First-principles data

Crystal, Symmetry, System, Method, Volume [Å³ per atom], experiment
Mn1 Ni1 Zr8, No. 12, -0.75% axial strain in the [010] direction, PBEsol, 19.5, -
Ag1 K1 P1 Rb1, No. 11, -, HSE06, 30.3, -
Ti2Ge2Te7, C2/m, -, PET-OMat-S (machine-learned potential), 32.0, -
H1 Li2 P1 S4, No. 1, -1% axial strain in the [100] direction, PBEsol, 18.1, -
Fe1 Si3 Zr2, No. 194, -, PBEsol, 14.3, -
Ba1 Bi1 Se3, No. 2, -, PBEsol, 31.3, Ba1 Bi1 Se3 (P212121): volume 30.14 Å³/atom (diffraction)
Ag2 S1 Se1 Tl2, No. 119, -, MACE-MPA-0 (machine-learned potential), 25.6, -
In9 Ni5 Pd1, No. 157, -, PBEsol, 17.7, -
Ni1 Pd4, No. 139, -, LDA, 13.4, -
Mo3 Ni1 Pt2 Si3, No. 156, -, r²SCAN, 16.2, -
Ir2 Pb1, No. 62, -, HSE06, 16.8, -
C28H14Br2N4, P-1, -, r2SCAN+D3(BJ), 10.8, -
hexagonal Li3Sb, -, -, LDA, 18.3, volume 19.88 Å³/atom (diffraction)
Hg5ZnS2Te4, Cm, -, PBEsol, 30.2, -
GeSiC, I-4m2, -1.5% biaxial strain in the (001) plane, PBEsol, 13.5, -
Nb2 W1, No. 2, -, PET-MAD-S 1.6 (machine-learned potential), 17.3, -
C1 Te2, No. 136, -, rVV10, 35.0, -
Rh, No. 225, -1% axial strain in the [110] direction, CHGNet 0.3.0 (machine-learned potential), 14.2, unstrained Rh (Fm-3m): volume 13.75 Å³/atom (diffraction)
Ba1 Pt1 S6 Te1, No. 163, -, r²SCAN, 26.5, -
Ag2 Eu1 Si2, No. 139, -, PBEsol, 18.6, volume 19.48 Å³/atom (diffraction)
Cd1 Mg3 O7 Zn3, No. 160, (0001)-plane biaxial strain: -2.4%, PBEsol, 12.1, -
Bi3Se4, R-3m, -, r2SCAN+D3(BJ), 29.1, volume 29.67 Å³/atom (diffraction)
Cd1 Cu2 Te4 Ti1, No. 121, -, PET-OMat-S (machine-learned potential), 29.5, -
I1 La2 O4 Yb1, No. 123, -, optPBE-vdW, 20.4, -